Simulation summary

WC gives RuWO$_4$ (Cmmm) (pressurized to 8 GPa) a density of states within about 0.2 eV of the Fermi level of 0.428 states/eV per atom. Stillinger-Weber (force field) gives Hg$_2$CdS$_3$ (P3m1) an elastic constant C44 of 26.37 GPa, a Poisson's ratio (Hill average) of 0.306, a longitudinal speed of sound in a polycrystal of 3.949 km/s, a transverse speed of sound in a polycrystal of 2.087 km/s and an elastic Debye temperature of 237.4 K. LAK gives zirconium mononitride (P6$_3$/mmc) (remark: doubtful: it includes the strain energy of another functional's geometry) an energy relative to the rocksalt structure of 328.9 meV/atom. DFT-PBE predicts that Ga$_2$Tl$_2$SeTe$_3$ (Fmm2) ((100) plane strained biaxially by +2%) has a volume of 32.4 Å³ per atom. PBE+D3(BJ) predicts that Zn$_2$CdMgS$_4$ (P3m1) (ε_[11-20] = -1.5%, uniaxial) has a volume of 21.8 Å³ per atom. DFT-PBEsol gives a sheet of Sb4Se3S3 (remark: doubtful) an electron affinity of 3.88 eV. DFT (LDA) predicts that titanium mononitride has an elastic constant C44 of 179.9 GPa, a Poisson's ratio (Hill average) of 0.225, a longitudinal speed of sound in a polycrystal of 10.38 km/s, a transverse speed of sound in a polycrystal of 6.181 km/s and an elastic Debye temperature of 976.0 K. In experiments on it, the C44 is 163 GPa (cubic), the Poisson's ratio is 0.25, the longitudinal speed of sound is 9.4 km/s (Brillouin scattering), the transverse speed of sound is 5.72 km/s (Brillouin scattering) and the Debye temperature is 636 K (rock-salt (B1)). mBJ predicts that sodium hydroxide (R3m) ([0001]–[11-20] shear strain: +2.25%) has an electron effective mass of 0.61 electron masses. DFT-PBE predicts that ZrSc$_2$BaO$_6$ (R32) has a lattice constant a of 5.733 Å, a lattice constant c of 14.29 Å, a density of 5.077 g/cm³ and a mean distance to the nearest neighbour of 2.071 Å. PBE+D3(BJ) predicts that BiLa$_4$Sb$_3$ (Pm-3m) (-2.25% strain along the [001] axis, no transverse cell relaxation) has an energy relative to the unstrained cell of 7.977 meV/atom and a uniaxial stress, positive in tension of -3.617 GPa. rev-vdW-DF2 predicts that cubic MoPbO$_3$ has a density of states within about 0.4 eV of the Fermi level of 0.438 states/eV per atom. GFN1-xTB (tight binding) gives lead(II) selenide (Cmcm) (remark: doubtful: it relaxed to a cell whose proportions differ from the given one's by over 8%) a lowest optical phonon at the zone centre (negative if imaginary) of 25.59 cm⁻¹. HSEsol gives H4MnO2Cl2 (C2/m) a calculated band gap of 4.89 eV. r²SCAN+rVV10 predicts that CoZrSi$_2$ (Pmn2$_1$) has a density of states within about 0.2 eV of the Fermi level of 0.419 states/eV per atom. DFT-PBE predicts that CuMnAs (Pmm2) has a density of states within about 0.2 eV of the Fermi level of 0.630 states/eV per atom, a spin polarisation near the Fermi level of 11.08 % and a largest spin moment on one atom of 3.129 μB. As measured, CuMnAs (Pnma) has an ordered moment of 4.3 μB (for Mn, give or take 0.2, at 6 K, by neutron diffraction, on a single crystal of Cu₀.₉₈Mn₀.₉₆As). DFT (LDA) predicts that InAgAsCl (I2$_1$2$_1$2$_1$) ((001) plane strained biaxially by -1.5%) has an energy relative to the unstrained cell of 1.537 meV/atom and a mean in-plane stress, positive in tension of -0.552 GPa. DFT-PBE gives HfTi$_2$BaO$_6$ (R3) (remark: doubtful) a volume of 12.8 Å³ per atom. DFT-PBE gives Ti3Hf2W3Si8 (Pmm2) a volume of 15.7 Å³ per atom. SevenNet-l3i5 (machine-learned potential) predicts that FeMnGe$_4$ (I422) ((100) plane strained biaxially by -2%) has an energy relative to the unstrained cell of 6.428 meV/atom and a mean in-plane stress, positive in tension of -3.659 GPa. DFT-PBE gives wurtzite indium(III) phosphide (P6$_3$mc) a volume of 26.5 Å³ per atom. When InP (F-43m) is measured, the volume is 25.03 Å³/atom (diffraction). SevenNet-0 (machine-learned potential) gives Ti$_2$PbBaO$_6$ (Fm-3m) a volume of 12.8 Å³ per atom. optB86b-vdW predicts that Sn$_3$SeTe$_2$ (P-3m1) (pressurized to 1 GPa) has a volume of 29.7 Å³ per atom. GW (G₀W₀@PBE) predicts that Al$_2$InAs$_3$ (P3m1) (+2.4% strain along the [0001] axis, no transverse cell relaxation) has a calculated band gap of 1.06 eV. DFT-PBEsol predicts that VNa$_4$O$_4$ (I-4) has a volume of 17.7 Å³ per atom.